Calculated properties

LDA+U predicts that LaScCr2O6 [R3] (at 5 GPa) has a largest spin moment on one atom of 2.811 μB.
PBE+U gives NbCo5O8 [R-3m] a largest spin moment on one atom of 2.710 μB.
r²SCAN gives calcite-type CrBO3 a largest spin moment on one atom of 2.475 μB.
PBE gives KMnSb [P4/nmm] a largest spin moment on one atom of 4.041 μB. In experiments on KMnSb (P4/nmm), the ordered moment is 4.1 μB (powder, for Mn, 11 K, neutron diffraction).